1. half-Heusler TiPdSn (F-43m): Boltzmann equation in r²SCAN coherence fraction κ<sub>C</sub>/(κ<sub>P</sub> + κ<sub>C</sub>) at 300 K from r2SCAN BTE calculations 0.49 %, κ<sub>L</sub>,max/κ<sub>L</sub>,min at 300 K (r2SCAN, BTE) 1.00, minimum over directions of the lattice thermal conductivity κ<sub>l</sub> at 300 K from r2SCAN Boltzmann transport 14.55 W/(m K), mean relative phonon linewidth at 300 K (BTE, r2SCAN) 0.57 %, lattice thermal conductivity (κ<sub>xx</sub> + κ<sub>yy</sub> + κ<sub>zz</sub>)/3 at 300 K in r2SCAN 14.55 W/(m K)
2. ordered Ge<sub>0.75</sub>Si<sub>0.25</sub>O<sub>2</sub> (P3<sub>2</sub>21): Boltzmann equation in r²SCAN coherence fraction κ<sub>C</sub>/(κ<sub>P</sub> + κ<sub>C</sub>) at 300 K from r2SCAN BTE calculations 10.00 %, κ<sub>L</sub>,max/κ<sub>L</sub>,min at 300 K (r2SCAN, BTE) 2.40, minimum over directions of the lattice thermal conductivity κ<sub>l</sub> at 300 K from r2SCAN Boltzmann transport 3.62 W/(m K), average frequency-normalised phonon broadening at 300 K at the r2SCAN level 1.6 %, average lattice thermal conductivity at 300 K from the Boltzmann transport equation with r2SCAN 5.31 W/(m K)
3. YAP (YAlO<sub>3</sub>): Boltzmann equation in r²SCAN coherence fraction κ<sub>C</sub>/(κ<sub>P</sub> + κ<sub>C</sub>) at 300 K from r2SCAN BTE calculations 5.00 %, κ<sub>L</sub>,max/κ<sub>L</sub>,min at 300 K (r2SCAN, BTE) 1.26, minimum over directions of the lattice thermal conductivity κ<sub>l</sub> at 300 K from r2SCAN Boltzmann transport 9.74 W/(m K), mean relative phonon linewidth at 300 K (BTE, r2SCAN) 1.50 %, lattice thermal conductivity (κ<sub>xx</sub> + κ<sub>yy</sub> + κ<sub>zz</sub>)/3 at 300 K in r2SCAN 11.3 W/(m K) [observed: thermal conductivity = 11 W/(m K) (orthorhombic, single crystal, 300 K, undoped)]
4. BaGe3O4 (P-62c): Boltzmann equation in r²SCAN coherence fraction κ<sub>C</sub>/(κ<sub>P</sub> + κ<sub>C</sub>) at 300 K from r2SCAN BTE calculations 4.18 %, κ<sub>L</sub>,max/κ<sub>L</sub>,min at 300 K (r2SCAN, BTE) 4.61, smallest principal value of the lattice thermal conductivity tensor at 300 K calculated with the r²SCAN functional 2.82 W/(m K), mean relative phonon linewidth at 300 K (BTE, r2SCAN) 2.43 %, average lattice thermal conductivity at 300 K from the Boltzmann transport equation with r2SCAN 6.21 W/(m K)
5. ordered Mg<sub>0.5</sub>Zn<sub>0.5</sub>S (P-4m2): Boltzmann equation in r²SCAN coherence fraction κ<sub>C</sub>/(κ<sub>P</sub> + κ<sub>C</sub>) at 300 K from r2SCAN BTE calculations 0.53 %, κ<sub>L</sub>,max/κ<sub>L</sub>,min at 300 K (r2SCAN, BTE) 1.26, minimum over directions of the lattice thermal conductivity κ<sub>l</sub> at 300 K from r2SCAN Boltzmann transport 15.03 W/(m K), mean relative phonon linewidth at 300 K (BTE, r2SCAN) 0.96 %, lattice thermal conductivity (κ<sub>xx</sub> + κ<sub>yy</sub> + κ<sub>zz</sub>)/3 at 300 K in r2SCAN 17.61 W/(m K)
6. Sc2In4O9 (P-3c1): Boltzmann equation in r²SCAN coherence fraction κ<sub>C</sub>/(κ<sub>P</sub> + κ<sub>C</sub>) at 300 K from r2SCAN BTE calculations 5.00 %, κ<sub>L</sub>,max/κ<sub>L</sub>,min at 300 K (r2SCAN, BTE) 1.00, minimum over directions of the lattice thermal conductivity κ<sub>l</sub> at 300 K from r2SCAN Boltzmann transport 10.38 W/(m K), mean relative phonon linewidth at 300 K (BTE, r2SCAN) 1.79 %, lattice thermal conductivity (κ<sub>xx</sub> + κ<sub>yy</sub> + κ<sub>zz</sub>)/3 at 300 K in r2SCAN 10.4 W/(m K)
7. Ga<sub>2</sub>SiO<sub>5</sub> (Pnnm): Boltzmann equation in r²SCAN coherence fraction κ<sub>C</sub>/(κ<sub>P</sub> + κ<sub>C</sub>) at 300 K from r2SCAN BTE calculations 10.00 %, mean relative phonon linewidth at 300 K (BTE, r2SCAN) 2.91 %, lattice thermal conductivity (κ<sub>xx</sub> + κ<sub>yy</sub> + κ<sub>zz</sub>)/3 at 300 K in r2SCAN 5.35 W/(m K)
8. Ac3InS6 (Cmc21): Boltzmann equation in r²SCAN+rVV10 coherence fraction κ<sub>C</sub>/(κ<sub>P</sub> + κ<sub>C</sub>) at 300 K from r2SCAN BTE calculations 4.04 %, κ<sub>L</sub>,max/κ<sub>L</sub>,min at 300 K (r2SCAN, BTE) 1.47, minimum over directions of the lattice thermal conductivity κ<sub>l</sub> at 300 K from r2SCAN Boltzmann transport 2.85 W/(m K), mean relative phonon linewidth at 300 K (BTE, r2SCAN) 1.43 %, average lattice thermal conductivity at 300 K from the Boltzmann transport equation with r2SCAN 3.40 W/(m K)
9. YGa<sub>3</sub>N<sub>4</sub> (Cm): Boltzmann equation in r²SCAN coherence fraction κ<sub>C</sub>/(κ<sub>P</sub> + κ<sub>C</sub>) at 300 K from r2SCAN BTE calculations 1.00 %, κ<sub>L</sub>,max/κ<sub>L</sub>,min at 300 K (r2SCAN, BTE) 2.16, minimum over directions of the lattice thermal conductivity κ<sub>l</sub> at 300 K from r2SCAN Boltzmann transport 16.33 W/(m K), mean relative phonon linewidth at 300 K (BTE, r2SCAN) 0.70 %, lattice thermal conductivity (κ<sub>xx</sub> + κ<sub>yy</sub> + κ<sub>zz</sub>)/3 at 300 K in r2SCAN 24.2 W/(m K)
10. Ga<sub>4</sub>SiSb<sub>2</sub>Te (I-42m): Boltzmann equation in r²SCAN+rVV10 coherence fraction κ<sub>C</sub>/(κ<sub>P</sub> + κ<sub>C</sub>) at 300 K from r2SCAN BTE calculations 0.59 %, κ<sub>L</sub>,max/κ<sub>L</sub>,min at 300 K (r2SCAN, BTE) 1.17, minimum over directions of the lattice thermal conductivity κ<sub>l</sub> at 300 K from r2SCAN Boltzmann transport 11.92 W/(m K), mean relative phonon linewidth at 300 K (BTE, r2SCAN) 0.62 %, r²SCAN+rVV10 κ<sub>l</sub>,avg at T = 300 K 13.25 W/(m K)
11. ceria (CeO<sub>2</sub>) (Fm-3m): Boltzmann equation in r²SCAN coherence fraction κ<sub>C</sub>/(κ<sub>P</sub> + κ<sub>C</sub>) at 300 K from r2SCAN BTE calculations 3.71 %, κ<sub>L</sub>,max/κ<sub>L</sub>,min at 300 K (r2SCAN, BTE) 1.00, minimum over directions of the lattice thermal conductivity κ<sub>l</sub> at 300 K from r2SCAN Boltzmann transport 13.94 W/(m K), mean relative phonon linewidth at 300 K (BTE, r2SCAN) 2.23 %, lattice thermal conductivity (κ<sub>xx</sub> + κ<sub>yy</sub> + κ<sub>zz</sub>)/3 at 300 K in r2SCAN 13.94 W/(m K) [observed: thermal conductivity = 10.8 W/(m K) (300 K)]
12. MgO<sub>2</sub> (Pa-3): Boltzmann equation in r²SCAN coherence fraction κ<sub>C</sub>/(κ<sub>P</sub> + κ<sub>C</sub>) at 300 K from r2SCAN BTE calculations 2.00 %, κ<sub>L</sub>,max/κ<sub>L</sub>,min at 300 K (r2SCAN, BTE) 1.00, minimum over directions of the lattice thermal conductivity κ<sub>l</sub> at 300 K from r2SCAN Boltzmann transport 39.42 W/(m K), mean relative phonon linewidth at 300 K (BTE, r2SCAN) 0.80 %, lattice thermal conductivity (κ<sub>xx</sub> + κ<sub>yy</sub> + κ<sub>zz</sub>)/3 at 300 K in r2SCAN 39.4 W/(m K)
13. PtTeICl (P2<sub>1</sub>/m): Boltzmann equation in r²SCAN+rVV10 coherence fraction κ<sub>C</sub>/(κ<sub>P</sub> + κ<sub>C</sub>) at 300 K from r2SCAN BTE calculations 9.00 %, κ<sub>L</sub>,max/κ<sub>L</sub>,min at 300 K (r2SCAN, BTE) 3.99, minimum over directions of the lattice thermal conductivity (LTC) at 300 K using r²SCAN with a dispersion correction 0.93 W/(m K), r2SCAN+vdW average phonon linewidth-to-frequency ratio at 300 K 3.1 %, average lattice thermal conductivity at 300 K from the Boltzmann transport equation with r2SCAN 2.35 W/(m K)
14. CaSb<sub>2</sub>Te<sub>4</sub> (R-3m): Boltzmann equation in r²SCAN+rVV10 coherence fraction κ<sub>C</sub>/(κ<sub>P</sub> + κ<sub>C</sub>) at 300 K from r2SCAN BTE calculations 6.00 %, κ<sub>L</sub>,max/κ<sub>L</sub>,min at 300 K (r2SCAN, BTE) 2.97, minimum over directions of the lattice thermal conductivity κ<sub>l</sub> at 300 K from r2SCAN Boltzmann transport 0.90 W/(m K), mean relative phonon linewidth at 300 K (BTE, r2SCAN) 1.90 %, average lattice thermal conductivity at 300 K from the Boltzmann transport equation with r2SCAN 2.09 W/(m K)
15. BaAl12O19 (P63mc): Boltzmann equation in r²SCAN coherence fraction κ<sub>C</sub>/(κ<sub>P</sub> + κ<sub>C</sub>) at 300 K from r2SCAN BTE calculations 12.40 %, mean relative phonon linewidth at 300 K (BTE, r2SCAN) 1.03 %
16. ZnBe<sub>2</sub>Se<sub>3</sub> (Cc): Boltzmann equation in r²SCAN coherence fraction κ<sub>C</sub>/(κ<sub>P</sub> + κ<sub>C</sub>) at 300 K from r2SCAN BTE calculations 0.63 %, κ<sub>L</sub>,max/κ<sub>L</sub>,min at 300 K (r2SCAN, BTE) 1.16, minimum over directions of the lattice thermal conductivity κ<sub>l</sub> at 300 K from r2SCAN Boltzmann transport 17.52 W/(m K), mean relative phonon linewidth at 300 K (BTE, r2SCAN) 0.55 %, average lattice thermal conductivity at 300 K from the Boltzmann transport equation with r2SCAN 19.27 W/(m K), isotropically averaged lattice contribution to the thermal conductivity for a crystallite size of 20 nm at 300 K (DFT, r2SCAN) 3.51 W/(m K)